According to PBEsol, quasi-harmonic to first order, tetragonal LaRhGe3 (space group I4mm, no. 107) has an average linear thermal expansion coefficient at 300 K (PBEsol) of 10.1 10⁻⁶/K, an average linear thermal expansion coefficient from 300 to 1000 K calculated with PBEsol of 10.5 10⁻⁶/K, a GGA-PBEsol mean Grüneisen coefficient at 300 K of 1.58 and an isochoric thermal pressure coefficient at 300 K calculated with the PBEsol functional of 3.23 MPa/K.
According to r2SCAN+rVV10, cubic NaAu3HfSe4 (space group P-43m, no. 215) has a mass per unit volume of 7.80 g/cm^3, a decomposition energy ΔE_d (compound minus competing phases) of 185 meV atom⁻¹ and an E_coh of 3.95 eV per atom.
At the optB86b-vdW level, trigonal K2SeBr6 (potassium hexabromoselenate) (space group P-3, no. 147) shows a volume per atom of 31.6 Å3/atom. Experimentally, K2SeBr6 (Fm-3m) has a volume of 30.91 Å³/atom (diffraction).
According to DFT-HSE06, Zn2P2Se6 (space group R-3) has a computed band gap of 2.22 eV.
At the DFT-r2SCAN level, Ra2LuNbO6 (space group Fm-3m) shows a static dielectric constant ε_0 of 38.0.
According to r2SCAN+rVV10, trigonal Fe3Cl8 (space group P-3m1, no. 164) has a ΔH_f of -1.15 eV per atom.
According to r2SCAN+rVV10, Mn2Hg15S3 (space group C2/m) has a mass per unit volume of 11.55 g/cm^3, an E_coh of 1.58 eV per atom and a density of states at the Fermi energy of 0.28 per eV per atom.
According to DFT-HSE06, tetragonal KMgP (space group P4/nmm, no. 129) has a computed band gap of 2.58 eV.
At the r2SCAN+rVV10 level, trigonal BiGeTe3 (space group P-31m, no. 162) shows a volume per atom of 34.0 Å3/atom.
At the DFT-r2SCAN level, cubic MnFeCo2 (space group Fm-3m, no. 225) shows a density of states at the Fermi energy of 0.39 per eV per atom.
According to r2SCAN+rVV10, Ag2Ba3O4Br (space group P4/mmm) has a mass per unit volume of 6.18 g/cm^3, an E_coh of 4.52 eV per atom and a density of states at the Fermi energy of 0.09 per eV per atom.
At the r2SCAN+rVV10 level, monoclinic AgRuF7 (space group P21, no. 4) shows a volume per atom of 13.8 Å3/atom. Measurements on AgRuF7 (P21/c) find a volume of 14.41 Å³/atom (diffraction).
At the DFT-HSE06 level, Ir5Sb3Te5Se2 (space group Cm) shows a computed direct gap E_g^dir of 0.90 eV.
According to DFT-HSE06, tetragonal RbAuF4 (rubidium tetrafluoroaurate) (space group I4/mcm, no. 140) has a K_HSE06 of 18 GPa, a G_HSE06 of 8 GPa and a modulus of elasticity (HSE06) of 21 GPa.
At the DFT-PBE level, LaLuS3 (space group Cmcm) shows a ΔH_f of -2.13 eV per atom.
At the DFT-r2SCAN level, monoclinic Ca2IrSi2 (space group C2/c, no. 15) shows a net spin moment of 0.00 μB per atom.
At the DFT-PBE level, cubic Hf3Si (space group Pm-3m, no. 221) shows a mass per unit volume of 11.99 g/cm^3, a decomposition energy ΔE_d (compound minus competing phases) of 280 meV atom⁻¹, an E_coh of 6.22 eV per atom and a density of states at the Fermi energy of 0.72 per eV per atom.
According to r2SCAN+rVV10, the (0001) surface of Rb2AcSe2 (space group R-3m) has a surface energy γ of 0.20 J/m².
According to DFT-HSE06, KSmO2 (space group R-3m) has a ΔH_f of -2.73 eV per atom.
At the DFT-r2SCAN level, tetragonal La2Fe2O3S2 (space group I4/mmm, no. 139) shows a net spin moment of 0.00 μB per atom.
According to r2SCAN+rVV10, trigonal HoTeF (space group P-3m1, no. 164) (remark: 4f levels left out) has a computed direct gap E_g^dir of 1.68 eV.
At the r2SCAN+U+rVV10 level, CrRuBr6 (space group P2/c) shows a volume per atom of 26.6 Å3/atom.
At the DFT-HSE06 level, orthorhombic K2PdTe2 (space group Immm, no. 71) shows a computed direct gap E_g^dir of 1.93 eV.
According to DFT-PBE, Li7AlSi2 (space group P21/m) has a ΔH_f of -0.25 eV per atom.
At the DFT-PBE level, rhombohedral NaGd2O2F3 (space group R3m, no. 160) shows a maximum local magnetic moment of 6.82 μB, a magnetisation μ_0M of 0.00 T and an energy of the lowest non-ferromagnetic order relative to the ferromagnetic state of -4 meV per magnetic atom.
According to DFT-r2SCAN, hexagonal SrTh2O4(O2) (space group P63/mmc, no. 194) has an ε_∞ of 4.04, a frequency of the lowest Γ-point optical mode of 38 cm^-1 and a highest zone-centre vibrational frequency including the LO shift of 877 cm^-1.
According to DFT-r2SCAN, monoclinic NaLiBa2F6 (space group P21/c, no. 14) has a net spin moment of 0.00 μB per atom.
At the DFT-PBE level, CsInSn2S6 (space group P-31m) shows a volume per atom of 31.8 Å3/atom.
At the DFT-r2SCAN level, tetragonal Li2MnN2 (space group I41/amd, no. 141) shows a mass per unit volume of 4.11 g/cm^3, a decomposition energy ΔE_d (compound minus competing phases) of 275 meV atom⁻¹, an E_coh of 3.55 eV per atom and a density of states at the Fermi energy of 0.03 per eV per atom.
At the DFT-r2SCAN level, rhombohedral LiCu3Si (space group R3m, no. 160) shows a computed band gap of 0.00 eV.
According to DFT-r2SCAN, orthorhombic NaPd2CuZn2 (space group Cmmm, no. 65) has a mass per unit volume of 7.28 g/cm^3, an E_coh of 3.00 eV per atom and a density of states at the Fermi energy of 0.232 per eV per atom.
According to DFT-r2SCAN, rhombohedral Ba2Mg14Al3 (space group R-3m, no. 166) has a volume per atom of 24.8 Å3/atom.